Within r2SCAN, YHf2N (Cmmm) is found to have a formation enthalpy of -0.93 eV atom⁻¹.
CaYRuH6 (F-43m) was studied in r2SCAN, where its net spin moment equals 0.00 μB per atom.
Within rev-vdW-DF2, S2N2 (P21/c) is found to have a volumetric mass density of 2.35 g/cc and an E_compound − E_competing phases of 674 meV atom⁻¹. In the lab, S2N2 (P21/c) shows a density of 2.19 g/cm³ (polymeric (SN)x).
a (0001)-oriented Ba2Mg(CO3)3 surface (P31c) was studied in r2SCAN (remark: may be polar), where its specific surface energy equals 1.93 J m-2.
stannite-type Cu2ZnGeTe4 was studied in r2SCAN+rVV10, where its elastic shear modulus equals 26.4 GPa and its elastic modulus equals 68.6 GPa.
Within optB86b-vdW, Pt2Bi3Sb (P2_1) is found to have a volumetric mass density of 12.50 g/cc, an E_compound − E_competing phases of 11 meV atom⁻¹ and a D(E_F) of 0.30 per eV per atom.
Within G0W0 with spin-orbit coupling, beta-gallium oxide hydroxide is found to have a calculated E_gap of 5.96 eV. In the lab, GaO(OH) (Pnma) shows a band gap of 4.9 eV (nanostructure, UV-vis absorption).
Co4Al (I4/m) was studied in r2SCAN, where its maximum local magnetic moment equals 1.73 Bohr magnetons, its magnetic polarization J equals 1.34 T, its magnitude of the spin polarization at the Fermi level equals 51 % and its energy gain of the FM state over the most stable alternative spin configuration equals 100 meV per magnetic atom.
Within r2SCAN, Ruddlesden–Popper Sr4Ru3O10 (Cmce) (remark: the magnetic order is undecided) is found to have a maximum local magnetic moment of 1.19 Bohr magnetons, a magnetic polarization J of 0.32 T, a magnitude of the spin polarization at the Fermi level of 100 % and an energy gain of the FM state over the most stable alternative spin configuration of 1 meV per magnetic atom.
Within r2SCAN, BiInSeS2 (Pnma) is found to have a volume per atom of 26.2 Å3/atom.
tellurium (Te) (I422) was studied in HSE06, where its calculated E_gap equals 1.49 eV. In the lab, Te (P3121) shows a band gap of 0.33 eV (0 K, direct).
strontium selenate (SrSeO4) (I4_1/a) was studied in r2SCAN, where its B_0 equals 77 GPa.
Fe3NiSi (P2_13) was studied in r2SCAN, where its B_0 equals 186 GPa.
Within r2SCAN, ordered MgTe0.75S0.25 (Pmm2) is found to have an elastic shear modulus of 15 GPa and an elastic modulus of 41 GPa.
ordered Sn0.5Ge0.5O2 (Cmmm) was studied in G0W0 with the Wannier-Mott model (from r2SCAN) (remark: with the binding by the Wannier-Mott model), where its calculated optical gap E_opt from G_0W_0 plus the Bethe-Salpeter equation equals 3.35 eV and its lowest direct excitonic transition energy from G₀W₀ and the Bethe–Salpeter equation equals 3.35 eV.
Within HSE06, CsLiCl2 (C2/c) is found to have a calculated E_gap of 6.53 eV.
a (100)-oriented BaLu2O4 surface (Pnma) was studied in r2SCAN+rVV10, where its specific surface energy equals 1.20 J m-2.
SrCd(CO3)2 (R-3) was studied in r2SCAN, where its net spin moment equals 0.00 μB per atom.
The (101) surface of Zn5In2Te8 (P2) was studied in r2SCAN+rVV10, where its specific surface energy equals 0.46 J m-2.
Within r2SCAN, Al2SnO5 (Cmcm) is found to have an elastic shear modulus of 86 GPa and an elastic modulus of 223 GPa.
The (001) surface of Ba2Sr2Bi2O (I4/mmm) was studied in r2SCAN+rVV10, where its E_vac − E_VBM equals 2.94 eV.
The (100) surface of Ga4GeS4 (Pa-3) was studied in r2SCAN, where its specific surface energy equals 0.73 J m-2.
Within r2SCAN, a (112)-oriented Na2MnGeS4 surface (I-4) (remark: may be polar) is found to have a specific surface energy of 0.56 J m-2.
K2Ca3Br8 (C2/m) (start: HSE06) was studied in G0W0@HSE06, where its lowest direct HSE06+G0W0 bandgap equals 7.81 eV and its smallest vertical gap relative to the band gap E_g, both from HSE06-based G₀W₀ equals 0.09 eV.
Within r2SCAN, a (001)-oriented BaCa2Ti2O7 surface (I4/mmm) is found to have a specific surface energy of 0.94 J m-2.
a (211)-oriented Ba2Sb2O7 surface (Imma) was studied in r2SCAN, where its specific surface energy equals 1.12 J m-2.
Within HSE06 with spin-orbit coupling, Hg2GeSiAs4 (I-4) is found to have a calculated E_gap of 0.00 eV.
Within derived from the RPA on the spins' coupling (on r2SCAN+U's orbitals), RbLiFe2Si4O12 (C2) is found to have a ΔE_RPA = E(FM) − E(lowest antiparallel order) of 10 meV per magnetic atom.
Within r2SCAN, a (100)-oriented ZnBeO2 surface (Pna2_1) is found to have an E_vac − E_VBM of 6.43 eV.
Within r2SCAN, ordered MgSe0.8S0.2 (R-3m) is found to have a volumetric mass density of 3.92 g/cc, an E_compound − E_competing phases of 17 meV atom⁻¹ and a cohesive energy of 3.66 eV atom⁻¹.
Within r2SCAN+rVV10, CuZr2S4 (Fd-3m) is found to have a B_0 of 99 GPa.
Mg2AsF (P2_1/m) was studied in r2SCAN, where its formation enthalpy equals -1.79 eV atom⁻¹.